Computed values

Q: What does QSGW give for SiSe2 [Ibam] (at 4 GPa)?
A: The theoretical bandgap is 2.9 eV.
In experiments on SiSe2 (phase not stated) at ambient pressure, the band gap is 2.4 eV.

Task: estimate the SOGGA result for monoclinic Al2 Cu2 S3 Se1 [C2] (+2% uniaxial deformation along [010]).
Answer: cell volume per atom 19 Å³/atom

Q: What does r²SCAN give for tetragonal Al4 Cu1 Ru3 [P4/mmm]?
A: The electrical resistivity at 300 K is 10 uOhm cm.

Task: estimate the r²SCAN result for tetragonal Fe2 P1 Si1 Sr1 [I4mm].
Answer: calculated density 5.215 g/cm3, average nearest-neighbour interatomic distance 2.398 angstrom, lattice parameter along the a axis 3.911 angstrom, c-axis length 10.76 angstrom and Sr-site bond length averaged over the 22 nearest neighbours 3.432 angstrom

Task: estimate the r²SCAN result for hexagonal Cu1 In1 [P6$_{3}$/mmc] (pressure: 5 GPa).
Answer: N(E) within ~0.2 eV of E$_{F}$ 0.416 states/eV per atom and average Fermi velocity 10.74 10⁵ m/s

Task: estimate the PBEsol+D3(BJ) result for trigonal Cs1 F6 Rb1 Te1 [P3] (remark: doubtful: it includes the strain energy of another functional's geometry).
Answer: enthalpy of formation -2.6 eV atom⁻¹

Q: What does rVV10 give for trigonal Mo1 Nb1 S3 Se1 [P3m1] (+0.75% uniaxial deformation along [11$\bar{2}$0])?
A: The cell volume per atom is 20 Å³/atom.

Q: What does PET-OMAD-S (machine-learned potential) give for hexagonal O2 Rb1 Sc1 [P6$_{3}$/mmc] (pressure: 3 GPa)?
A: The cell volume per atom is 14 Å³/atom.
As measured, O2 Rb1 Sc1 (P63/mmc) at ambient pressure has a volume of 14.63 Å³/atom (diffraction).

Q: What does GLLB-SC give for orthorhombic Cd3 Se1 Te3 Zn1 [Pmm2]?
A: The electron band mass is 0.09 m₀.

Task: estimate the mBEEF result for orthorhombic N4 Nb1 Ti2 Zr1 [Pmm2] (remark: doubtful: it includes the strain energy of another functional's geometry).
Answer: enthalpy of formation -1.6 eV atom⁻¹

Task: estimate the PBEsol result for cubic Cr2 Ni1 [Fd$\bar{3}$m] (remark: without LO-TO splitting).
Answer: highest phonon wavenumber at q = 0 (without LO–TO splitting) 348 cm⁻¹

Task: estimate the r²SCAN result for Ge9Si [I-4].
Answer: cell volume per atom 23 Å³/atom

Task: estimate the PET-MAD-S 1.6 (machine-learned potential) result for trigonal C5 Si2 Ti1 V2 [P3m1].
Answer: c$_{44}$ 81.54 GPa, Voigt-Reuss-Hill Poisson ratio ν$_{VRH}$ 0.272, polycrystalline P-wave velocity 9.358 km/s, transverse acoustic velocity v$_{T}$ in polycrystalline form 5.235 km/s and Debye temperature from elastic constants 772.9 K

Task: estimate the PBEsol result for monoclinic Ge1 O4 Sn1 [P2$_{1}$/c].
Answer: cell volume per atom 11 Å³/atom

Task: estimate the optB88-vdW result for Ga3AlAs4 [P-4m2].
Answer: cell volume per atom 24 Å³/atom

Q: What does LDA give for Mo2AuC [P63/mmc] (on the lattice of Nb2AuC)?
A: The N(E) within ~0.2 eV of E$_{F}$ is 0.672 states/eV per atom.

Q: What does SCAN+rVV10 give for tetragonal Au1 Mg2 Sc1 [P4mm]?
A: The N(E) within ~0.2 eV of E$_{F}$ is 0.421 states/eV per atom.

Q: What does PBEsol give for tetragonal osmium dioxide (OsO$_{2}$) [P4$_{2}$/mnm] (remark: doubtful: the average over energy may be far from the value at the Fermi level itself, and can even change the other way)?
A: The N(E) within ~0.2 eV of E$_{F}$ is 0.511 states/eV per atom.

Q: What does rev-vdW-DF2 give for rhombohedral Co1 Cu1 Ni2 [R$\bar{3}$m]?
A: The N(E) within ~0.2 eV of E$_{F}$ is 1.096 states/eV per atom, the average Fermi velocity is 3.042 10⁵ m/s, the spin polarization near the Fermi level is -67.71 % and the largest atomic spin magnetic moment is 1.634 Bohr magnetons.

Task: estimate the PBEsol result for NaY2AgSe4 [P2/m].
Answer: enthalpy of formation -1.4 eV atom⁻¹

Task: estimate the WC result for BaIn2 [Imma] (+1.5% biaxial strain in the (001) plane).
Answer: N(E) within ~0.2 eV of E$_{F}$ 0.212 states/eV per atom, strain energy per atom 2.697 meV/atom and average in-plane stress (tensile positive) 0.879 GPa

Q: What does rVV10 give for rhombohedral N9 Sb1 [R$\bar{3}$] (pressure: 8 GPa)?
A: The cell volume per atom is 12 Å³/atom.

Task: estimate the AM05 result for rhombohedral Co1 Ir3 W2 [R$\bar{3}$m] (lattice fixed to that of Nb$_{2}$CoIr$_{3}$).
Answer: N(E) within ~0.2 eV of E$_{F}$ 1.309 states/eV per atom, spin polarization near the Fermi level -18.52 % and largest atomic spin magnetic moment 0.983 Bohr magnetons

Task: estimate the GFN1-xTB (tight binding) result for orthorhombic Al3 As3 Ga1 P1 [Amm2] (+3% biaxial strain parallel to (001)).
Answer: cell volume per atom 22 Å³/atom

Task: estimate the HISS result for antiperovskite Sc3AlC [Pm-3m].
Answer: cell volume per atom 18 Å³/atom

Q: What does LDA give for RuCuAl6 [Fm-3m] (remark: doubtful)?
A: The N(E) within ~0.2 eV of E$_{F}$ is 0.402 states/eV per atom.

Task: estimate the r2SCAN+D3(BJ) result for monoclinic Bi1 Cl2 Sc1 Se2 [Cm].
Answer: enthalpy of formation -1.5 eV atom⁻¹

Q: What does r²SCAN give for rhombohedral S3 Se1 Sn2 [R$\bar{3}$m] (-1.2% biaxial strain parallel to (0001)) (remark: doubtful)?
A: The static relative permittivity is 13.

Task: estimate the PBEsol result for tetragonal Al5 Ir4 W1 [P4/mmm] (remark: without LO-TO splitting).
Answer: highest phonon wavenumber at q = 0 (without LO–TO splitting) 445 cm⁻¹

Task: estimate the HSE06 result for tetragonal Ge2 La1 Nb1 O8 [I$\bar{4}$] (remark: doubtful).
Answer: electron band mass 1.73 m₀

Q: What does HSE06 give for La2Hf2O7 [C2/m]?
A: The theoretical minimum direct band gap is 5.808 eV.

Q: What does r2SCAN0+SOC give for tetragonal sodium sulphate (Na$_{2}$SO$_{4}$) [I$\bar{4}$2m]?
A: The theoretical bandgap is 7.8 eV.